{"formula": "orthorhombic perovskite barium titanate", "experiment": "volume 12.87 Å³/atom (diffraction)", "xc": "GGA-PBE", "mean atomic volume [Å³/atom]": 14}
{"formula": "rhombohedral Li8VO6", "sg": "R-3, #148", "case": "+1% biaxial strain parallel to (0001)", "xc": "GGA-PBE", "maximum local spin moment [μ_B]": 0.971, "total energy per atom referenced to zero strain [meV atom⁻¹]": 0.907, "mean in-plane stress (negative in compression) [GPa]": 2.150}
{"formula": "orthorhombic AuBiV2O6", "sg": "Pmm2, #25", "xc": "GGA-PBE", "N(E) within ~0.2 eV of EF [states/eV per atom]": 0.379, "electron spin polarization in an energy window around EF [%]": 53.46, "maximum local spin moment [μ_B]": 0.490}
{"formula": "orthorhombic In2SeS", "sg": "Pmn21, #31", "xc": "PBE+D3", "calculated VBM–CBM gap [eV]": 1.2}
{"formula": "wurtzite aluminum phosphide", "sg": "P63mc, #186", "xc": "GGA-PBEsol", "remark": "without LO-TO splitting", "maximum zone-center phonon frequency (no LO-TO splitting) [1/cm]": 434}
{"formula": "MgSnO2", "sg": "P4mm", "xc": "SCAN", "remark": "doubtful: it includes the strain energy of another functional's geometry", "heat of formation [eV atom⁻¹]": -2.0}
{"formula": "hexagonal germanium selenide (GeSe)", "sg": "P63mc, #186", "xc": "LDA (VWN)", "remark": "doubtful: it includes the strain energy of another functional's geometry", "energy relative to the R3m phase [meV atom⁻¹]": 180.2}
{"formula": "rhombohedral cadmium metasilicate (CdSiO3)", "sg": "R-3c, #167", "xc": "GGA-PBE", "static dielectric constant ε0": 24}
{"formula": "monoclinic Sc4AlInN6", "sg": "C2/m, #12", "case": "under uniaxial strain of +1% in the [010] direction", "xc": "GGA-PBEsol", "mean atomic volume [Å³/atom]": 11}
{"formula": "monoclinic In4Al2N4AsP", "sg": "Cm, #8", "case": "under uniaxial strain of +2% in the [010] direction", "xc": "DFT-LDA", "mean atomic volume [Å³/atom]": 17}
{"formula": "zinc telluride (ZnTe)", "case": "ε = +1.6% along [001], all other strain components zero", "experiment": "unstrained ZnTe (F-43m): band gap 2.26 eV", "xc": "RPBE", "calculated smallest valence-to-conduction band gap at the same k-point [eV]": 0.974}
{"formula": "Cu3Au-type PtNi3", "xc": "WC", "mean atomic volume [Å³/atom]": 12}
{"formula": "Y2GaInN4", "sg": "R3m", "case": "on the lattice of Y2ScInN4", "xc": "LAK", "orientationally averaged effective hole mass (harmonic average) [mₑ]": 0.676}
{"formula": "orthorhombic Ti2NiAl3", "sg": "Pmm2, #25", "xc": "EAM (force field)", "isotropic shear modulus μ (Hill approximation) [GPa]": 33.29, "aggregate Young's modulus Y (VRH) [GPa]": 88.36, "VRH Poisson's ratio": 0.327, "vL (polycrystal) [km s⁻¹]": 5.660, "speed of sound (shear waves, polycrystal) [km s⁻¹]": 2.869, "Debye temperature (elastic) [K]": 379.1}
{"formula": "orthorhombic Al2GaPAs2", "sg": "Imm2, #44", "xc": "GGA-PBEsol", "D_calc [g/cm³]": 3.835, "mean NN distance [Å]": 2.416, "a [Å]": 3.961, "b [Å]": 3.961, "lattice parameter c [Å]": 16.81, "⟨dNN⟩ (Al site, 4-fold coordination) [Å]": 2.431}
{"formula": "rhombohedral Zn2InAl3O8", "sg": "R-3m, #166", "xc": "GGA-PBE", "orientationally averaged effective hole mass (harmonic average) [mₑ]": 1.828}
{"formula": "orthorhombic Na9Ga4", "sg": "Cmcm, #63", "case": "+2% biaxial strain parallel to (001)", "xc": "GGA-PBEsol", "remark": "doubtful", "N(E) within ~0.4 eV of EF [states/eV per atom]": 0.409}
{"formula": "tetragonal NaAuZnO2", "sg": "I4mm, #107", "case": "external pressure of 7.5 GPa", "xc": "LAK", "N(E) within ~0.2 eV of EF [states/eV per atom]": 0.131}
{"formula": "monoclinic Mg2CdZnO4", "sg": "Cm, #8", "xc": "PBEsol+D3(BJ)", "mean atomic volume [Å³/atom]": 13}
{"formula": "orthorhombic EuLuCuS3", "sg": "Cmcm, #63", "xc": "PBE+U", "mean atomic volume [Å³/atom]": 21}
{"formula": "cubic perovskite CsCdF3", "sg": "Pm-3m", "case": "+2% biaxial strain in the (001) plane, other dimensions held", "xc": "GGA-PBEsol", "calculated smallest valence-to-conduction band gap at the same k-point [eV]": 4.067}
{"formula": "orthorhombic HfSi2O6", "sg": "C222, #21", "case": "-0.8% biaxial strain parallel to (100)", "xc": "WC", "mean atomic volume [Å³/atom]": 17}
{"formula": "tetragonal Re2Si", "sg": "I4/mmm, #139", "xc": "GGA-PBEsol", "remark": "without LO-TO splitting", "maximum zone-center phonon frequency (no LO-TO splitting) [1/cm]": 345}
{"formula": "Mn2PBr", "sg": "R3m", "case": "at 2 GPa", "xc": "GGA-PBEsol", "remark": "not the ground state", "mean atomic volume [Å³/atom]": 18}
{"formula": "Ru2NiAl3", "sg": "Pmmm", "case": "+0.75% uniaxial strain along [100]", "xc": "r²SCAN+rVV10", "N(E) within ~0.4 eV of EF [states/eV per atom]": 0.316, "total energy per atom referenced to zero strain [meV atom⁻¹]": 0.629, "σ_uniaxial (tensile > 0) [GPa]": 2.090}
{"formula": "monoclinic ZrTi3O8", "sg": "P2/m, #10", "case": "-2% biaxial strain parallel to (010)", "xc": "PBEsol+U", "calculated smallest valence-to-conduction band gap at the same k-point [eV]": 2.413}
{"formula": "trigonal SrCd2As2", "sg": "P-3m1, #164", "xc": "PET-MAD-S 1.6 (machine-learned potential)", "remark": "without LO-TO splitting", "maximum zone-center phonon frequency (no LO-TO splitting) [1/cm]": 160}
{"formula": "cubic lanthanum aluminate", "sg": "Pm-3m, #221", "case": "-0.8% biaxial strain parallel to (001)", "experiment": "unstrained LaAlO3 (perovskite, R-3c): band gap 5.6 eV", "xc": "GGA-PBE", "calculated smallest valence-to-conduction band gap at the same k-point [eV]": 3.522}
{"formula": "YAg2B2C", "sg": "I4/mmm", "xc": "GGA-PBEsol", "lowest optical phonon frequency at Γ (imaginary shown as negative) [1/cm]": 66.72}
{"formula": "orthorhombic Ca3SiSe", "sg": "Imma, #74", "case": "-3% biaxial strain parallel to (001)", "xc": "GGA-PBEsol", "mean atomic volume [Å³/atom]": 29}
{"formula": "tetragonal K3HI2", "sg": "P4/mmm, #123", "xc": "r²SCAN+D3(BJ)", "electron effective mass m* [mₑ]": 0.78}
{"formula": "GaInO3", "sg": "R3c", "experiment": "GaInO3 (P63/mmc): volume 11.42 Å³/atom (diffraction)", "xc": "GGA-PBE", "mean atomic volume [Å³/atom]": 12}